DFT results

Q: What does SevenNet-l3i5 (machine-learned potential) give for BaSrBi2S5 [Cm] (+2.4% shear strain between [100] and [010])?
A: The energy relative to the unstrained cell is 1.119 meV/atom and the shear stress is 0.498 GPa.

Q: What does CHGNet 0.3.0 (machine-learned potential) give for CuSnF6 [P-1] (-1.5% uniaxial strain along [010])?
A: The volume is 14 Å³/atom.
Measurements on unstrained CuSnF6 (P-1) find a volume of 13.44 Å³/atom (diffraction).

Task: estimate the GGA-PBEsol result for TiMoAuAl [Pmmm].
Answer: lowest optical phonon at the zone centre (negative if imaginary) 115.5 cm⁻¹, electron-phonon coupling constant λ 0.352 and electrons' mean free path at 300 K 5.966 nm

Task: estimate the r²SCAN result for K2CdTe2 [Ibam].
Answer: lowest optical phonon at the zone centre (negative if imaginary) 45.63 cm⁻¹, mean electronic relative permittivity 4.489 and long-wavelength refractive index (mean over directions) 2.119

Task: estimate the GGA-PBEsol result for Sn7S3Se4 [R3m] (on the lattice of Pb7S3Se4) (remark: doubtful).
Answer: mean distance to the nearest neighbour 2.990 Å

Q: What does HSE06 give for Ti4Se5 [I4/m]?
A: The formation energy is -1.1 eV/atom.

Q: What does LDA give for tungsten dioxide [Fm-3m]?
A: The volume is 10 Å³/atom.
When WO2 (P21/c) is measured, the volume is 11.09 Å³/atom (diffraction).

Q: What does LDA give for AlNiP [P-6m2]?
A: The density of states within about 0.2 eV of the Fermi level is 0.362 states/eV per atom and the mean Fermi velocity is 7.948 10⁵ m/s.

Task: estimate the HISS result for Cd4SnSiO8 [P2/m].
Answer: volume 12 Å³/atom

Task: estimate the HSE06 result for MnGa2Se4 [I-4] (-3.6% biaxial strain in the (001) plane).
Answer: lattice constant a 5.541 Å, lattice constant c 11.25 Å, density 4.905 g/cm³, mean distance to the nearest neighbour 2.434 Å, shortest distance from Se to its first shell of neighbours 2.415 Å and longest distance from Se to its first shell of neighbours 2.540 Å
Experimentally, unstrained MnGa2Se4 (I-4) has a = 5.676, c = 10.76 Å (diffraction).

Q: What does BLYP give for Li2MgBr2Cl2 [Cmmm]?
A: The electron effective mass is 0.35 m_e.

Q: What does HSE06 give for AlSH [P-6m2]?
A: The calculated band gap is 0.0 eV.

Task: estimate the TPSS result for Hf3CuAl3Si2 [P-62m].
Answer: density of states within about 0.2 eV of the Fermi level 0.344 states/eV per atom

Task: estimate the LDA result for zinc-blende cadmium telluride.
Answer: calculated band gap 0.6 eV
In experiments on it, the band gap is 1.5 eV (sphalerite, at Γ).

Task: estimate the r2SCAN+SOC result for Zr2PtAl3 [P3m1] (on the lattice of Ti2PtAl3).
Answer: density of states within about 0.2 eV of the Fermi level 0.706 states/eV per atom

Q: What does r²SCAN give for Be2CuGaSe4 [I-42m]?
A: The volume is 19 Å³/atom.

Q: What does GLLB-SC give for BeZn2SeTe2 [P3m1]?
A: The electron effective mass is 0.14 m_e.

Q: What does r2SCAN+SOC give for LiTiTe2 [P-3m1] (on the lattice of LiScTe2)?
A: The magnetic moment is 0.3 μB/atom.

Task: estimate the PET-OMAD-S+D3(BJ) (machine-learned potential) result for InGa5BAs7 [R3m] (-1.5% uniaxial strain along [0001]) (remark: without LO-TO splitting).
Answer: highest zone-center phonon 638 cm-1

Q: What does GGA-PBEsol give for Ta3Sn2PbSe6 [P-62m]?
A: The bulk modulus is 66 GPa.

Q: What does HSE12s give for SrNiSi [P4/nmm]?
A: The density of states within about 0.2 eV of the Fermi level is 0.591 states/eV per atom.

Q: What does GGA-PBEsol give for K2HgSnSe4 [I-42m] (+3% biaxial strain in the (001) plane) (remark: without LO-TO splitting)?
A: The highest zone-center phonon is 230 cm-1.

Task: estimate the LDA result for Ag4Zn [Immm] (remark: doubtful: it includes the strain energy of another functional's geometry).
Answer: formation energy 0.0 eV/atom

Q: What does LAK give for MgZnSSe [Pmm2] (-1% biaxial strain in the (001) plane)?
A: The volume is 23 Å³/atom.